Simulation summary

(01$\bar{1}$3) YCdGaGe surface (P$\bar{3}$m1) | r²SCAN | work function φ 4.11 eV
Ti3VC3N (I4132) | PBEsol | computed VBM–CBM gap 0.00 eV
CuAu$_{3}$ (I4/mmm) | r²SCAN | mean atomic volume 16.1 Å³/atom; vs experiment: CuAu3 (Pm-3m): volume = 15.58 Å³/atom (diffraction)
Cu2FeS3 (Imm2) | r²SCAN | largest local moment 3.33 μB | spontaneous magnetization 0.00 T | magnitude of the spin polarization at the Fermi level 0.00 % | lowest energy among non-FM spin configurations, referenced to FM -39 meV per magnetic atom
Sc$_{2}$Hf$_{3}$CO$_{2}$ (P6$_{3}$/mmc) | r²SCAN | calculated density 9.57 g/cm³ | cohesive energy 6.79 eV per atom | Fermi-level density of states 0.344 per eV per atom
BaPdSe$_{2}$ (Cmcm) | r²SCANh | mean atomic volume 28.7 Å³/atom
Ti$_{3}$W$_{2}$N$_{6}$ (R$\bar{3}$m) | r²SCAN | compression modulus 121 GPa
Ba$_{4}$Al$_{6}$O$_{12}$Te (I$\bar{4}$3m) | r²SCAN+rVV10 | magnetic moment per atom 0.00 μB/atom
(111) cubic calcium difluoride surface | r²SCAN | adsorption energy of CO calculated with this run's functional -0.17 eV | bond length of adsorbed CO 1.125 Å
lithium pentafluorooxotellurate(VI) (LiTeOF$_{5}$) (P1) | HSE06 | computed VBM–CBM gap 4.78 eV
zinc pyroarsenate (Zn$_{2}$As$_{2}$O$_{7}$) (C2/c), neutral vacant O site, O-rich | r²SCAN | formation energy E$_{f}$ 2.01 eV
high-temperature La$_{2}$WO$_{6}$ | HSE06 | computed lowest direct bandgap 4.41 eV | computed electronic band gap E$_{g}$ with SOC included 4.37 eV | calculated density 6.86 g/cm³ | decomposition energy ΔE$_{d}$ (compound minus competing phases) 7 meV atom⁻¹
B2 ZrRu | r²SCAN | compression modulus 193 GPa
Sr$_{2}$Fe$_{2}$GeO$_{7}$ (P2$_{1}$) | r²SCAN+U | calculated density 4.37 g/cm³ | decomposition energy ΔE$_{d}$ (compound minus competing phases) 4 meV atom⁻¹
Mg$_{3}$Ni$_{4}$ScTi$_{8}$O$_{24}$ (R$\bar{3}$) | r²SCAN (remark: the magnetic order is undecided) | largest local moment 1.62 μB | spontaneous magnetization 0.09 T | lowest energy among non-FM spin configurations, referenced to FM -5 meV per magnetic atom
Hf$_{3}$Te$_{2}$ (P4/mnc) | optB86b-vdW | mean atomic volume 26.0 Å³/atom
Hf12Os9Ag5 (Cmmm) | r²SCAN | magnetic moment per atom 0.00 μB/atom
(10$\bar{1}$2) GdBeGe surface (P6$_{3}$/mmc) | r²SCAN | work function φ 3.72 eV
Pt$_{2}$NiGa (Fmmm) | r²SCAN | calculated density 15.70 g/cm³ | decomposition energy ΔE$_{d}$ (compound minus competing phases) -26 meV atom⁻¹ | cohesive energy 5.18 eV per atom | Fermi-level density of states 0.51 per eV per atom
Pt$_{8}$Sb (I4/mmm) | r²SCAN | mean atomic volume 15.8 Å³/atom
KGaTe2 (C2/c) | HSE06 | computed lowest direct bandgap 2.12 eV | computed electronic band gap E$_{g}$ with SOC included 1.90 eV
(001) W$_{2}$SeS$_{3}$ surface (Pnma) | r²SCAN | surface energy γ 0.04 J/m^2
(104) BaCuN surface (P4$_{2}$/mmc) | r²SCAN+rVV10 | surface energy γ 0.84 J/m^2
Hf$_{10}$SnO$_{21}$ (P$\bar{1}$) | r²SCAN | mean atomic volume 11.9 Å³/atom